DFT results

Sn2SiGe3 (P3m1), (11-20) surface, 4.2 Å film, hydrogen-capped by PBEsol -> ionisation energy 4.93 eV
Pb3CdTe4 (C2/m), (100) surface, 14.6 Å film by PBE -> ionisation energy 4.11 eV
gallium(III) arsenide (GaAs), (1 1 0)-oriented surface, d_slab = 4.0 Å by r2SCAN -> ionisation energy 5.49 eV; vs measured: ionisation energy = 5.47 eV ((110) face, 300 K, photoelectric threshold)
trigonal In3P2As (P3m1), (11-20)-oriented surface, d_slab = 4.3 Å by B3LYP -> ionisation energy 5.79 eV
brookite titania, (0 1 0)-oriented surface, d_slab = 4.6 Å by PBEsol -> ionisation energy 8.09 eV; vs measured: TiO2 (phase not stated): ionisation energy = 7.3 eV
hexagonal ScTlS2 (P6_3/mmc), (11-20)-oriented surface, d_slab = 3.8 Å by r2SCAN -> ionisation energy 6.06 eV
ordered GeSe0.25S0.75, nanosheet by MS2 -> ionisation energy 4.96 eV
bismuthinite (bismuth trisulfide) (Pnma), nanosheet, layer count 1 by r2SCAN+D3(BJ) -> ionisation energy 6.10 eV
trigonal ordered Cd0.5Hg0.5S (P3m1), (11-20)-oriented surface, d_slab = 4.2 Å by RPBE -> ionisation energy 5.84 eV
3R-MoSSe, nanosheet, layer count 1 by HSE06 (remark: doubtful) -> ionisation energy 6.44 eV
3R-MoSe2 (R3m), sheet, 2 layers by LDA (remark: doubtful) -> ionisation energy 5.31 eV
orthorhombic Al3B2P5 (Imm2), (1 0 0)-oriented surface, d_slab = 7.2 Å by PBE -> ionisation energy 5.49 eV
corundum-type gallia, (10-11)-oriented surface, d_slab = 6.3 Å by HSE06@PBE -> ionisation energy 8.91 eV
monoclinic InScO3 (C2/m), (1 0 0)-oriented surface, d_slab = 5.7 Å by LDA -> ionisation energy 6.47 eV
rhombohedral ordered Sr0.5Ca0.5S0.5Te0.5 (R3m), (11-20)-oriented surface, d_slab = 4.4 Å by PBE -> ionisation energy 4.76 eV
monoclinic AlBN2 (Cm), (0 1 0)-oriented surface, d_slab = 5.4 Å by PBEsol -> ionisation energy 5.13 eV
C2Si (P3m1), (11-20) surface, 5.9 Å film by WC -> ionisation energy 5.05 eV
monoclinic ordered In0.75Ga0.25N (Cm), (0 1 0)-oriented surface, d_slab = 6.9 Å by optB88-vdW -> ionisation energy 5.53 eV
Sb2SeTe2, neutral tellurium-on-selenium antisite defect in a sheet, simulation box of 35 atoms by LDA (remark: doubtful) -> ionisation energy 5.45 eV
rhombohedral InAlO3 (R3c), (11-20)-oriented surface, d_slab = 5.2 Å by PBE+D3 -> ionisation energy 6.54 eV
monoclinic MgCd2SeTe2 (Cm), (0 1 0)-oriented surface, d_slab = 4.5 Å by PBEsol -> ionisation energy 5.72 eV
YBiI6 (R3), sheet, 1 layer by LDA -> ionisation energy 6.70 eV
trigonal Si3Ge2Sn (P3m1), (11-20)-oriented surface, 4.0 Å layer with hydrogen surface passivation by r2SCAN -> ionisation energy 5.15 eV
Cu2O (Pn-3m), (111) surface, 5.0 Å film by HSE06 -> ionisation energy 6.10 eV; vs measured: ionisation energy = 5.78 eV ((111) face, 90 K, 6 eV laser photoemission)